Calculated properties

1. MoO3, sheet, -0.5% uniaxial strain in its plane, at right angles to a shortest lattice vector: HSE03 calculated band gap 2.8 eV
2. ordered CuInS1.5Se0.5 (No. 5): DFT-PBEsol (remark: doubtful: the gap is so narrow that the bands may be crossed or inverted) calculated band gap 0.0 eV [measured: CuInS1.5Se0.5 (alloy, I-42d): band gap 1.3 eV (film, spray pyrolysis)]
3. Al3AsSb2 (Imm2), +2.4% biaxial strain in the (001) plane: DFT-r2SCAN calculated band gap 1.2 eV
4. InAl2N3 (No. 164): DFT (LDA) calculated band gap 1.9 eV
5. fluorite-type cobalt disilicide (No. 225), biaxially strained by +1.2% in the (001) plane: DFT-r2SCAN (remark: without LO-TO splitting) highest zone-center phonon frequency 353 cm⁻¹
6. In2Ti4CN (No. 164), uniaxial strain ε = -1.5% along [11-20]: MACE-MPA-0 (machine-learned potential) energy relative to the unstrained cell 2.341 meV/atom, uniaxial stress, positive in tension -3.383 GPa
7. Hf2Ti2N3 (R3m): DFT-PBEsol net magnetic moment 0.0 μB per atom
8. ordered SnS0.25Se0.75 (No. 123), keeping the Pb4SSe3 lattice: PET-OMAD-S (machine-learned potential) lowest optical phonon at the zone centre (negative if imaginary) -91.72 cm⁻¹
9. wurtzite indium nitride, +3% strain along [0001], no Poisson relaxation: DFT-HSE06 calculated band gap 0.2 eV [measured: unstrained InN (P63mc): band gap 0.68 eV (300 K, direct)]
10. ordered Hf0.5Zr0.5O2 (No. 115): DFT-PBE (remark: doubtful) lowest optical phonon at the zone centre (negative if imaginary) 67.20 cm⁻¹
11. zinc orthostannate (No. 55): DFT-r2SCAN longest distance from O to its first shell of neighbours 2.133 Å
12. CrTiN2 (No. 166), under 3 GPa pressure: DFT-PBEsol change in volume -1.000 %
13. PbSi3CGe3 (No. 160): SCAN density of states within about 0.2 eV of the Fermi level 0.149 states/eV per atom
14. VTa2C3 (No. 139), biaxially strained by +1.5% in the (001) plane: DFT (LDA) calculated band gap 0.0 eV
15. VTaSe5 (No. 6): HSE03 calculated band gap 0.6 eV
16. NbMg14Ca (No. 187), biaxially strained by -0.8% in the (0001) plane: PET-OMat-S (machine-learned potential) volume 23 Å³ per atom
17. ZrSSe, sheet, +1% biaxial strain in its plane: GFN1-xTB (tight binding) lowest optical phonon at the zone centre (negative if imaginary) 116.4 cm⁻¹
18. ordered GaTe0.375Se0.375S0.25 (No. 8), uniaxial strain ε = +3% along [010]: HSE06@PBE calculated band gap 1.0 eV
19. wurtzite AlP (P63mc), on the lattice of GaP: DFT-PBEsol mean electron effective mass 0.32 electron masses
20. SnHf3O8 (No. 215): DFT-PBE mean electron effective mass 0.74 electron masses
21. Li4Nb3Mn3Te2O16 (Cm), +1.2% uniaxial strain along [010]: DFT-r2SCAN (remark: not the ground state) mean electron effective mass 2.30 electron masses
22. Ti2CaSr2O7 (No. 107), uniaxial strain ε = +0.75% along [001]: DFT-PBE calculated band gap 1.9 eV
23. sodium metasilicate (No. 36): DFT-PBEsol density 2.616 g/cm³, mean distance to the nearest neighbour 1.851 Å, lattice constant a 10.55 Å, lattice constant b 6.097 Å, lattice constant c 4.819 Å, mean distance from the Na site to its 4 nearest neighbours 2.340 Å [measured: density 2.61 g/cm³ (298 K), a = 10.43, b = 6.02, c = 4.81 Å (diffraction, on the paper's own axes)]
24. sodium indate (No. 99), keeping the CuInO2 lattice: PBEsol+D3 (remark: doubtful) density of states within about 0.2 eV of the Fermi level 0.098 states/eV per atom
25. Ti6HfN7 (No. 139): LAK density of states within about 0.4 eV of the Fermi level 0.406 states/eV per atom
26. wurtzite MgS (P63mc), +1.6% biaxial strain in the (0001) plane: DFT-PBE volume 23 Å³ per atom [measured: unstrained MgS (Fm-3m): volume 17.61 Å³/atom (diffraction)]
27. chalcopyrite AGSe: DFT-r2SCAN (remark: doubtful: it includes the strain energy of another functional's geometry) formation energy -0.5 eV per atom [measured: formation enthalpy -239.4 kJ/mol (298 K, EMF)]
28. NaCl-type rubidium bromide: SCAN volume 41 Å³ per atom [measured: volume 40.65 Å³/atom (diffraction)]
29. Bi3AlSc2 (No. 187): DFT-PBE (remark: doubtful: it includes the strain energy of another functional's geometry) formation energy -0.3 eV per atom
30. Pd (Fm-3m): optB86b-vdW elastic constant C44 69.22 GPa [measured: C44 71.2 GPa (single crystal)]
31. ordered Ga0.5Al0.5N (No. 26), keeping the InAlN2 lattice: PET-OMat-S (machine-learned potential) lowest optical phonon at the zone centre (negative if imaginary) 141.0 cm⁻¹
32. MoCSi (No. 107), biaxially strained by +1.6% in the (001) plane: PET-OMat-S (machine-learned potential) (remark: without LO-TO splitting) highest zone-center phonon frequency 468 cm⁻¹